Simulation summary

[r²SCAN] Si3Se4 (Pbam), +0.8% uniaxial strain along [010]: volume = 22.5 Å³/atom
[PBEsol] Zr2VN3 (Immm): volume = 10.9 Å³/atom
[HISS] CrMoAu10 (C2/m) (remark: doubtful): volume = 17.6 Å³/atom
[CHGNet 0.3.0 (machine-learned potential)] Sc2HfNbO (P4/mmm): volume = 17.9 Å³/atom
[HSE06] CsCl-type RhGa: volume = 13.5 Å³/atom; vs expt.: volume = 13.55 Å³/atom (diffraction)
[HSE06] MnPt5 (Cmmm): volume = 15.1 Å³/atom
[MACE-MPA-0 (machine-learned potential)] ordered Mo0.25W0.75 (P4/mmm): volume = 15.9 Å³/atom
[PET-MAD-S 1.6 (machine-learned potential)] SrZnSi (I4_1md): volume = 23.5 Å³/atom
[r2SCAN+D3(BJ)-ATM] VWO5 (P4/n): volume = 13.2 Å³/atom
[r2SCAN+SOC] MgZrZn2 (P4/mmm): volume = 17.7 Å³/atom
[PBEsol+D3(BJ)] ordered Sn0.25Ge0.75S2 (P1): volume = 22.0 Å³/atom
[PET-OMAD-S (machine-learned potential)] Al2SiO (I-42d): volume = 15.5 Å³/atom
[r²SCAN] GaY2Ag (Fm-3m): volume = 23.4 Å³/atom
[r²SCAN] LiNbO3-type ZnGeO3 (R3c), uniaxially strained by +1% along [11-20]: volume = 9.5 Å³/atom
[PBEsol] CaMgIn (P4/nmm), pressure: 1 GPa: volume = 26.5 Å³/atom
[vdW-DF3-opt1] InTaSe4 (P2/c): volume = 24.4 Å³/atom